- TiN: the TiN(001) surface with 2 O, 1 W and 3 H added, structure 7d3f46: our DFT code (PBEsol) E − E_initial -0.23 eV
- Ni2ScSi2 (I4/mmm, no. 139): r2SCAN volumetric mass density 5.29 g/cm³, ΔE vs. competing phases -47 meV atom⁻¹, crystal binding energy relative to isolated atoms 5.34 eV atom⁻¹, DOS at E_F 0.68 per eV per atom
- GaP doped with Mg to 1×10¹³ cm⁻³ at a strain of +0.42%: effective-mass theory with HSE06 parameters root-mean-square radius 2.49 nm
- S4SnZr (P-3m1, no. 164): r2SCAN+rVV10 formation energy -1.16 eV atom⁻¹
- Ca4MgO5 (C2/m): a learned potential, on a structure that the potential relaxed and DFT didn't volume of the MLFF-optimized structure without DFT optimization 12.86 Å3/atom, formation energy from a machine-learning potential on its own relaxed structure without DFT relaxation -3.195 eV atom⁻¹, energy relative to competing phases from a machine-learning potential, on a geometry optimized with the potential but not with DFT 68 meV atom⁻¹
- HfGeS (P4/nmm): r2SCAN atomic volume 17.4 Å3/atom [observed: volume 17.25 Å³/atom (diffraction)]
- NC–Si(O)(O)–S–Si–H surface dimer under +0.5% strain: VASP (PBE, initial state) Si 2p core-level shift of the right atom 0.13 eV
- Si4TaW (F222, no. 22): r2SCAN total magnetic moment per atom 0.00 μB per atom
- ThCo2Si2 (I4/mmm): r2SCAN volumetric mass density 8.62 g/cm³, ΔE vs. competing phases -103 meV atom⁻¹, crystal binding energy relative to isolated atoms 5.69 eV atom⁻¹, DOS at E_F 0.52 per eV per atom
- Y2Zr4C3N3 (P-3m1): r2SCAN total magnetic moment per atom 0.00 μB per atom
- F3InSn (P212121, no. 19): HSE06 calculated direct gap E_g^dir 2.74 eV
- Cu2O, doped with 10^18 cm⁻³ Na, grown at 880 °C with anion share 1: VASP (PBEsol) acceptor depth 0.145 eV